DFT results

GeNb₃O₃Br₈F in P1, No. 1 by r2SCAN → incompressibility 12 GPa
Zr₃B₄S in P6₃/mmc, No. 194 by PBEsol → intrinsic resistivity at 300 K 9.2 μΩ-cm
Cu₅Te₄ in Pmm2, No. 25, wavelength: 633, thickness: 10 by r2SCAN → polarization-dependent reflectance difference (633 nm) 37 points
MgPb₂ in P3̄m1, No. 164 by r2SCAN → volume 28.2 Å^3/atom
HfTeSe in P3m1, No. 156, temperature: 300, bands: hse06 by derived from Boltzmann transport at a constant relaxation time (r²SCAN's bands fitted to HSE06's, with spin-orbit coupling), and from Boltzmann transport with scattering in proportion to the density of states (r²SCAN's bands fitted to HSE06's, with spin-orbit coupling) → thermopower of the undoped material at 300 K on which the two transport models agree 78 μV K⁻¹
Sr2Sn in Pnma, temperature: 600, bands: hse06, carriers: electrons, doping: 19 by strained cells' levels (r²SCAN, without spin-orbit coupling) → deformation potential constant E_1 for electrons 2.3 eV
LiInTe₂ in Pna2₁, No. 33 by r2SCAN → ε_∞ 6.33
CaAlO(BO₃) in Cccm, No. 66 by r2SCAN → volume 13.0 Å^3/atom; vs measured: CaAlO(BO3) (Ccc2): volume = 12.89 Å³/atom (diffraction)
Y3RhO in Pnma by PBEsol → e-ph-limited resistivity at 300 K, minimised over current direction 160.06 μΩ-cm, maximum-to-minimum directional resistivity ratio 1.18, electron-phonon resistivity at 77 K in the Ziman approximation 32.91 μΩ-cm, temperature coefficient of resistivity (TCR) due to electron-phonon scattering at 300 K 0.354 % per K, Drude relaxation time at 300 K 7.2 fs, PBEsol plasma energy 1.96 eV
K₂SeS₄ in Pnma, No. 62 by r2SCAN → density 2.27 g/cm3, energy relative to the most stable decomposition products 36 meV per atom, cohesion energy 2.96 eV per atom
Cu2In4Se7 in C2 by r²SCAN+rVV10 → incompressibility 45 GPa
AlNbO₄ in I4₁md, No. 109 by r2SCAN → volume 10.3 Å^3/atom
(101̄7)-oriented TaW₆ surface in R3̄m, No. 166 by r²SCAN+D4 → specific surface energy 3.73 J/m²
Bi₂OF₄ in R3̄m, No. 166 by r²SCAN+rVV10 → incompressibility 84 GPa
La2MgO4 in P42/ncm by r2SCAN → shear modulus 70 GPa, tensile modulus 177 GPa
(332)-oriented tetragonal Mo₂B surface in I4/mcm, No. 140 by r2SCAN → specific surface energy 3.26 J/m²
pyrite-type ZnO₂ by r²SCAN+rVV10 → net magnetic moment μ 0.00 μB per atom
KYHf₃CN₄ in R3m, No. 160 by r2SCAN → density 8.80 g/cm3, energy relative to the most stable decomposition products 89 meV per atom, cohesion energy 6.59 eV per atom
Mg₃MoO₆ in R3, No. 146 by r2SCAN → maximum directional lattice thermal conductivity at 300 K from the Boltzmann transport equation with r2SCAN 6.74 W m⁻¹ K⁻¹
(110)-oriented A15 Mo₃Ge surface by r2SCAN → specific surface energy 2.48 J/m²
SrCu₂Sn₂Te₄ in Cm, No. 8 by r²SCAN+rVV10 → volume 30.2 Å^3/atom
Si₁₄CP₁₂H₄ in Cm, No. 8 by r2SCAN → net magnetic moment μ 0.00 μB per atom
PtTe in P6₃mc, No. 186 by r²SCAN+D4 → net magnetic moment μ 0.00 μB per atom
Sc₁₈O₄N₁₃H in P4/mmm, No. 123 by r2SCAN → incompressibility 198 GPa